Calculated properties

crystal	space group	system	theory	remark	result	expt.
Zn4S2SeTe	P3m1	+4.5% uniaxial strain along [0001], other dimensions held	PET-OMat-S (machine-learned potential)	-	energy relative to the unstrained cell 15.44 meV/atom; uniaxial stress, positive in tension 4.548 GPa	-
rock-salt niobium monocarbide	Fm-3m	-	r²SCAN+rVV10	-	density of states within about 0.2 eV of the Fermi level 0.351 states/eV per atom; mean Fermi velocity 8.494 10⁵ m/s	-
C54 titanium disilicide	Fddd	+2.25% strain applied along the [010] axis	SevenNet-0 (machine-learned potential)	-	energy relative to the unstrained cell 2.966 meV/atom; uniaxial stress, positive in tension 3.039 GPa	-
rutile magnesium fluoride	P42/mnm	-3% strain applied along the [100] axis	GGA-PBEsol	-	lattice constant c 3.066 Å; density 3.193 g/cm³; mean distance to the nearest neighbour 1.975 Å; shortest distance from Mg to its first shell of neighbours 1.975 Å; longest distance from Mg to its first shell of neighbours 1.997 Å; mean transverse strain 1.093 %	unstrained MgF2 (P42/mnm): a = 4.621, c = 3.053 Å, density = 3.18 g/cm³ (Irtran 1)
ordered Hf0.25Zr0.75O2	Pmm2	-	GGA-PBEsol	-	calculated band gap 4.09 eV	-
AlLi5N2Te	P4/mmm	-	DFT-LDA	without LO-TO splitting	highest zone-center phonon 828 cm-1	-
AsIn3P2	P3m1	-	GGA-PBEsol	-	density 5.067 g/cm³; mean distance to the nearest neighbour 2.559 Å; lattice constant a 4.204 Å; lattice constant c 10.30 Å; mean distance from the In site to its 4 nearest neighbours 2.575 Å	-
ordered In0.5Al1.5O3	Cm	-	WC	-	hole mass (harmonic mean over directions) 2.886 m_e	-
Al3As6Ga4P	R3m	-	SCAN	-	calculated band gap 1.10 eV	-
β-indium monoselenide	P63/mmc	(0001) biaxial strain, ε = -4.5%	PBE+D3(BJ)	-	lattice constant a 3.852 Å; lattice constant c 17.22 Å; density 5.818 g/cm³; mean distance to the nearest neighbour 2.623 Å; shortest distance from In to its first shell of neighbours 2.623 Å; longest distance from In to its first shell of neighbours 2.782 Å	unstrained InSe (hexagonal, P63/mmc): density = 5.55 g/cm³; unstrained InSe (β, P63/mmc): a = 4, c = 16.62 Å (exfoliated flakes, X-ray diffraction)
GePbSi14	P-42m	+0.8% strain applied along the [001] axis	GFN1-xTB (tight binding)	-	energy relative to the unstrained cell 0.363 meV/atom; uniaxial stress, positive in tension 0.623 GPa	-
GeO6Si2	C222	+1% strain applied along the [001] axis	GLLB-SC	-	electron effective mass 0.61 m_e	-
TlInS2 (thallium indium disulfide)	R-3m	-	r²SCAN	-	calculated smallest direct gap 1.618 eV	TlInS2 (layered, C2/c): smallest direct gap = 2.58 eV (10 K, absorption and reflection spectroscopy)
rhombohedral antimony	R-3m	-	vdW-DF-C09	doubtful	density of states within about 0.4 eV of the Fermi level 0.173 states/eV per atom	-
Mo2Ta	Fmmm	-	PET-OMat-S (machine-learned potential)	-	volume 16.5 Å³/atom	-
BaSrTi2O6 (BST50)	Cm	-	GW (G0W0@PBE)	-	calculated smallest direct gap 3.814 eV	BaSrTi2O6 (alloy, Pm-3m): smallest direct gap = 3.96 eV (film, optical transmittance)
Al2RhRu	P4/mmm	-2% strain applied along the [110] axis	TPSS	-	density of states within about 0.2 eV of the Fermi level 0.401 states/eV per atom; mean Fermi velocity 5.606 10⁵ m/s	-
AlGaNSb	R3m	-	GGA-PBE	-	lowest optical phonon at the zone centre (negative if imaginary) 68.20 cm⁻¹	-
Pd6ScTa	P4/mmm	-	GGA-PBEsol	-	lattice constant a 3.923 Å; lattice constant c 7.863 Å; density 11.86 g/cm³; mean distance to the nearest neighbour 2.747 Å; shortest distance from Sc to its first shell of neighbours 2.774 Å; longest distance from Sc to its first shell of neighbours 2.816 Å	-
Ag6ZnSn	Pmm2	-	PET-MAD-S 1.6 (machine-learned potential)	-	shear modulus (Hill average) 22.96 GPa; Young's modulus (Hill average) 62.83 GPa; Poisson's ratio (Hill average) 0.368; longitudinal speed of sound in a polycrystal 3.357 km/s; transverse speed of sound in a polycrystal 1.534 km/s; elastic Debye temperature 197.6 K	-
gallium antimonide-I	-	-	PBE0	-	calculated smallest direct gap 0.943 eV	band gap = 0.68 eV (sphalerite, 298 K)
GaIn2P3	I-4m2	constrained to the In2GaAs3 lattice	DFT-LDA	-	lowest optical phonon at the zone centre (negative if imaginary) 69.38 cm⁻¹	-
CdO2Pd	P4/mmm	-	r²SCAN	-	volume 12.4 Å³/atom	-
CoSnO3 (cobalt metastannate)	R-3	-	r²SCAN	-	volume 11.4 Å³/atom	-